Compound  Space group  System  experimental value  Functional  Result
alpha-Zn2V2O7  C2/c  -  Zn2V2O7 (C2/m): volume 12.71 Å³/atom (diffraction)  r2SCAN  V/N 13.2 Å³/atom
trigonal K3ClBr2  P-3m1  pressure: 0.5 GPa  -  TASK  calculated energy band gap 7.99 eV